formula	symmetry	case	functional	remark	result	measured
Sn2CO6	C222	at 12 GPa	GGA-PBE	-	electron effective mass m* 0.35 m_e	-
NaInS2	Pna2_1	-	GGA-PBEsol	-	min. optical phonon freq. at Γ (imag. as negative) 47.80 1/cm; direction-averaged optical dielectric constant 4.545; n_avg (long-wavelength limit, mean over directions) 2.132	-
Hf3Ta2Se8Te2	P3m1	-	r²SCAN+rVV10	-	density of states within about 0.4 eV of the Fermi energy 0.345 states/eV per atom	-
CuBiSbCl	P3m1	at 2 GPa	DFT-LDA	doubtful	orientationally averaged effective hole mass (harmonic average) 0.188 m_e	-
CV2	P-3m1	+0.75% biaxial strain in the (0001) plane	GGA-PBEsol	-	cell volume per atom 10.7 A^3/atom	unstrained CV2 (Pbcn): volume = 10.99 Å³/atom (diffraction)
InBGaAl2P5	R3m	-	HSEsol	-	calculated bandgap energy 0.88 eV	-
HfTiCN	R3m	-	DFT-LDA	-	density of states within about 0.2 eV of the Fermi energy 0.293 states/eV per atom; avg. Fermi velocity vF 6.718 10⁵ m/s	-
ordered Mg0.4Zn0.6O	R-3m	at 9 GPa	GGA-PBE	-	orientationally averaged effective hole mass (harmonic average) 1.196 m_e	-
GaPO4	P3_121	at 15 GPa	PET-OMat-S (machine-learned potential)	-	cell volume per atom 10.6 A^3/atom	GaPO4 (C2221) at ambient pressure: volume = 13.89 Å³/atom (diffraction)
Sr3HfTi2O9	P-3m1	-	HSE06 hybrid DFT	-	calculated smallest direct gap 3.959 eV	-
InAl2N3	Cmc2_1	+0.75% strain applied along the [001] axis	r²SCAN+rVV10	-	orientationally averaged effective hole mass (harmonic average) 0.750 m_e	-
CaS3	Pmm2	at 1 GPa	optB86b-vdW	doubtful	density of states within about 0.2 eV of the Fermi energy 0.162 states/eV per atom	-
ordered Sn0.2Si0.8C	P3m1	[1-100] axis strained by +3%, remaining dimensions unchanged	GGA-PBEsol	-	calculated bandgap energy 0.86 eV	-
TiW	P2_1/m	(001)-plane biaxial strain: +1.5%	GGA-PBEsol	-	min. optical phonon freq. at Γ (imag. as negative) 129.4 1/cm	-
PtPdNi2Si4	Pm	-	GGA-PBE	-	density of states within about 0.2 eV of the Fermi energy 0.254 states/eV per atom	-
Ba2ZrTiO6	Pmm2	at 3 GPa	HSE06 hybrid DFT	-	calculated bandgap energy 3.90 eV	Ba2ZrTiO6 (alloy, Pm-3m) at ambient pressure: band gap = 3.3 eV (diffuse reflectance)
ordered Sn0.4Si0.6C	P3m1	-	GGA-PBE	-	orientationally averaged effective hole mass (harmonic average) 0.508 m_e	-
AuBe5-type ZrNi5	F-43m	(111)-plane biaxial strain: +2.4%	EAM (force field)	-	E(ε) − E(0) 10.96 meV/atom; mean biaxial stress (tension positive) 5.846 GPa	-
SrPbZr2O6	Pmm2	-	DFT-LDA	-	ΔHf -3.25 eV/atom	-
CsCl-type ScRu	-	-	GGA-PBE	-	cell volume per atom 16.5 A^3/atom	volume = 16.43 Å³/atom (diffraction)
InAuNiSn	P3m1	-	MACE-MPA-0 (machine-learned potential)	-	Hill-averaged shear modulus GH 30.34 GPa; Hill-averaged Young's modulus 81.15 GPa; elastic stiffness constant C11 113.1 GPa; elastic stiffness constant C12 67.06 GPa; elastic stiffness constant C13 57.85 GPa; elastic stiffness constant C33 162.6 GPa	-
LiCoPtO4	Imma	-	PBE+U	-	net magnetic moment μ 0.00 μB/atom	-
ordered Hg0.5Zn0.5Se	P3m1	-	r2SCAN meta-GGA	-	cell volume per atom 26.0 A^3/atom	-
MnFe	P4/mmm	+0.8% strain applied along the [001] axis	GGA-PBEsol	doubtful	min. optical phonon freq. at Γ (imag. as negative) 161.4 1/cm	-